Calculated properties

## Au (gold)
LAK results
DOS within ~0.2 eV of E_F: 0.277 states/eV per atom
mean Fermi speed: 14.40 10⁵ m/s
arithmetic mean of the Voigt and Reuss shear moduli: 11.93 GPa
E_VRH: 34.44 GPa
C11: 110.5 GPa
C12: 95.65 GPa
experiment: shear modulus = 27 GPa, Young's modulus = 78.5 GPa (fcc), C11 = 190 GPa (fcc, 298 K), C12 = 162.98 GPa (single crystal, 296.5 K)

## Mo5Ge3 (space group I4/mcm, tetragonal)
PET-OMAD-S (machine-learned potential) results
formation energy per atom: -0.18 eV per atom

## zinc-blende Si0.5Ge0.5, +2% uniaxial strain along [111], other dimensions held
GFN1-xTB (tight binding) results
harmonic mean of the directional hole effective masses: 0.208 m0
total energy per atom referenced to zero strain: 3.800 meV atom⁻¹
applied uniaxial stress (σ > 0 for tension): 2.622 GPa

## SiO2 (silicon(IV) oxide) (space group P6_222, hexagonal)
SCAN results
remark: doubtful: it includes the strain energy of another functional's geometry
relative energy vs. the C2221 polymorph: 0.75 meV atom⁻¹

## ordered Ge0.75Si0.25 (space group P6_3mc, hexagonal)
revTPSS results
theoretical electronic band gap: 0.22 eV

## Ba2YTaO6 (space group Fm-3m), +2% uniaxial strain along [110]
PBE results
total energy per atom referenced to zero strain: 3.318 meV atom⁻¹
applied uniaxial stress (σ > 0 for tension): 3.599 GPa

## h-boron nitride (space group P6_3/mmc, hexagonal), -1.5% biaxial strain in the (0001) plane
GW (G0W0 from PBEsol) results
theoretical minimum direct band gap: 5.279 eV
experiment: BN (hexagonal (h-BN), P63/mmc): smallest direct gap = 6.45 eV (film, doped, 300 K, photocurrent excitation spectroscopy)

## Cd3HgS2Se2 (space group Pmm2)
Stillinger-Weber (force field) results
remark: without LO-TO splitting
highest Γ-point phonon frequency: 361 1/cm

## PbV3Ge4 (space group Amm2)
PBE results
formation energy per atom: 0.29 eV per atom

## CsCl-type RbBr (space group Pm-3m), +2.25% uniaxial strain along [110]
SevenNet-l3i5+D3(BJ) (machine-learned potential) results
volume: 35.2 A^3/atom
experiment: unstrained RbBr (Fm-3m): volume = 40.65 Å³/atom (diffraction)

## Ni3PtSi8 (space group R-3m, rhombohedral)
MACE-MPA-0 (machine-learned potential) results
minimum optical phonon frequency ω_min at the Γ point (imaginary modes negative): 27.33 1/cm

## ordered Al0.5In0.5Sb (space group P-4m2, tetragonal), +1.5% uniaxial strain along [001], other dimensions held
LDA results
remark: without LO-TO splitting
highest Γ-point phonon frequency: 309 1/cm

## VWTiN3 (space group Imm2, orthorhombic)
r2SCAN results
formation energy per atom: -1.03 eV per atom

## GeSn7 (space group P-43m)
rSCAN results
DOS within ~0.2 eV of E_F: 0.055 states/eV per atom

## Mo2BaAs2 (space group I4/mmm, tetragonal), on the lattice of BaCr2As2
r2SCAN results
DOS within ~0.2 eV of E_F: 0.558 states/eV per atom

## IrMgAs2 (space group R3m, rhombohedral)
PBE results
a-axis length: 4.066 angstrom
unit-cell parameter c: 20.09 angstrom
D_calc: 6.344 g/cm3
average nearest-neighbor distance ⟨d_NN⟩: 2.426 angstrom
shortest Ir–neighbor distance in the first coordination shell: 2.357 angstrom
largest Ir–ligand distance in the first coordination shell: 2.408 angstrom

## Ba2MnFeO6 (space group P4/mmm)
PBEsol results
a-axis length: 3.887 angstrom
unit-cell parameter c: 7.773 angstrom
D_calc: 6.808 g/cm3
average nearest-neighbor distance ⟨d_NN⟩: 2.100 angstrom
shortest Ba–neighbor distance in the first coordination shell: 2.747 angstrom
largest Ba–ligand distance in the first coordination shell: 2.750 angstrom

## LuSiGeNbO8 (space group I-4m2)
LDA results
bulk modulus B_0: 224 GPa

## VMo2N3 (space group Cmc2_1, orthorhombic)
MACE-MPA-0 (machine-learned potential) results
bulk modulus B_0: 346 GPa

## Ga2Al2SnO8 (space group C2/m)
MACE-MPA-0 (machine-learned potential) results
arithmetic mean of the Voigt and Reuss shear moduli: 71.77 GPa
E_VRH: 186.2 GPa
ν (Hill average): 0.297
longitudinal sound velocity v_l (polycrystalline): 7.150 km/s
polycrystalline transverse sound velocity: 3.842 km/s
elastic Debye temperature θ_D: 564.8 K

## PbTiBr6, sheet, +1.6% uniaxial strain along a shortest lattice vector
LDA results
VBM depth below vacuum: 6.79 eV

## Nb4CN3 (space group P3m1, trigonal)
r2SCAN results
DOS within ~0.4 eV of E_F: 0.396 states/eV per atom

## Mg3Cd3S5Se (space group P3m1)
revPBE results
theoretical electronic band gap: 1.50 eV

## CdZnNCl (space group P3m1)
PET-OMat-S+D3(BJ) (machine-learned potential) results
formation energy per atom: -0.20 eV per atom